tungsten [No. 223] was studied in DFT (r2SCAN) (remark: doubtful), where its density of electronic states g(E) within roughly 0.2 eV on either side of the Fermi level equals 0.327 states/eV per atom. SrCuO2 [Cmcm] (at 20 GPa) was studied in PBEsol+DMFT, where its calculated band gap equals 1.37 eV. Experiment gives SrCuO2 (Cmcm) an optical gap of 1.42 eV (roughly, for light polarised along the Cu–O chains, at 300 K, by optical absorption and photoreflectance, on a single crystal). tin mercury sulfide (SnHg4S5) [No. 156] was studied in DFT (PBEsol), where its average volume per atom equals 26.6 Å^3/atom. C40 titanium disilicide (-2% equibiaxial strain in (10-10)) was studied in DFT (r2SCAN), where its density of electronic states g(E) within roughly 0.2 eV on either side of the Fermi level equals 0.363 states/eV per atom, its strain energy equals 14.90 meV atom⁻¹ and its ⟨σ_∥⟩ (tension positive) equals -8.899 GPa. Within PET-MAD-S 1.6 (machine-learned potential), CuIF6 [No. 156] is found to have an average volume per atom of 17.9 Å^3/atom. Within DFT (r2SCAN), Cs4Ca4AsPSb2 [Ama2] is found to have a D_calc of 3.590 g/cc, a mean nearest-neighbor separation of 3.278 Å, an a of 10.61 Å, a b of 10.61 Å and a unit-cell parameter c of 17.13 Å. AgLa2LiO2Te2 [No. 115] was studied in EV93, where its mean electronic dielectric constant ε_∞ equals 7.198, its orientationally averaged refractive index in the long-wavelength limit equals 2.683 and its refractive index difference n_e − n_o equals -0.092. Within DFT (r2SCAN), rubidium lithium copper arsenide (RbLiCuAs) [No. 11] (+2% equibiaxial strain in (001)) is found to have an average electron effective mass of 0.34 m0. Within hybrid DFT (HSE06), Sr2SiGeH12 [R-3m] (+2.4% biaxial strain in the (0001) plane) is found to have an average volume per atom of 10.5 Å^3/atom. Within DFT (r2SCAN), strontium calcium cobalt sulfide (Sr2CaCoS6) [No. 14] (spin polarization neglected) is found to have an a of 5.779 Å, a b of 7.109 Å, a unit-cell parameter c of 11.98 Å, a D_calc of 3.542 g/cc and a mean nearest-neighbor separation of 2.474 Å. Within SevenNet-0 (machine-learned potential), intermetallic Pt4CoAl5 [No. 123] is found to have a formation enthalpy of -0.90 eV per atom. intermetallic La3YIn4 [No. 123] (uniaxial strain ∥ [100]: +4.5%) was studied in DFT (PBEsol), where its average volume per atom equals 28.5 Å^3/atom. tungsten vanadium selenide (W3VSe8) [No. 187] was studied in rev-vdW-DF2, where its a equals 3.311 Å, its unit-cell parameter c equals 26.04 Å, its D_calc equals 8.292 g/cc, its mean nearest-neighbor separation equals 2.532 Å, its shortest V–neighbor distance in the first coordination shell equals 2.490 Å and its maximum distance from V to its first-shell neighbors equals 2.490 Å. Within DFT (r2SCAN), intermetallic Y4PdAu2Zn [No. 166] (uniaxial strain ∥ [11-20]: +2%) is found to have a density of electronic states g(E) within roughly 0.2 eV on either side of the Fermi level of 0.538 states/eV per atom, a strain energy of 2.524 meV atom⁻¹ and a uniaxial tensile stress (negative in compression) of 1.797 GPa. Within r²SCAN+D3(BJ)-ATM, ZnSrC2O6 [No. 148] is found to have a frequency of the lowest Γ-point optical mode (negative values denote imaginary frequencies) of 75.33 cm^-1, a mean electronic dielectric constant ε_∞ of 2.852, an orientationally averaged refractive index in the long-wavelength limit of 1.689 and a refractive index difference n_e − n_o of -0.194. Within optB86b-vdW, intermetallic Ta5W3 [No. 229] is found to have a density of electronic states g(E) within roughly 0.2 eV on either side of the Fermi level of 0.932 states/eV per atom. Within DFT (r2SCAN), GeSi5 [No. 156] (at the lattice parameters of SnSi5) is found to have a mean nearest-neighbor separation of 2.430 Å and an average distance from the Ge site to its 4 nearest neighbors of 2.453 Å. Within PET-OMat-S (machine-learned potential), intermetallic MgSc4Ag2Zn [No. 166] (remark: without LO-TO splitting) is found to have a highest phonon wavenumber at q = 0 (without LO–TO splitting) of 263 cm^-1. Cd2Pb2SSe3 [No. 8] (P = 1.5 GPa) was studied in PET-MAD-S 1.6+D3(BJ) (machine-learned potential), where its average volume per atom equals 24.3 Å^3/atom. Within DFT (r2SCAN), intermetallic CrCo2Ni9 [No. 123] (remark: doubtful) is found to have an average volume per atom of 10.8 Å^3/atom. Within r²SCAN+D3(BJ), CAsF5N2OSe2 [No. 14] is found to have a formation enthalpy of -1.11 eV per atom. Within hybrid DFT (HSE06), barium zinc oxide (Ba2ZnO3) [No. 71] (uniaxial strain ∥ [100]: +1%) is found to have a calculated minimum direct band gap of 2.146 eV, a hole eff. mass (directional harmonic avg.) of 1.515 m0, a strain energy of 0.459 meV atom⁻¹ and a uniaxial tensile stress (negative in compression) of 0.961 GPa. sodium lithium iridium hydride (NaLi2IrH6) [No. 164] was studied in DFT (LDA) (remark: without LO-TO splitting), where its highest phonon wavenumber at q = 0 (without LO–TO splitting) equals 2104 cm^-1. intermetallic Hf2RuAl3 [No. 194] was studied in r²SCAN+SOC, where its average volume per atom equals 16.7 Å^3/atom.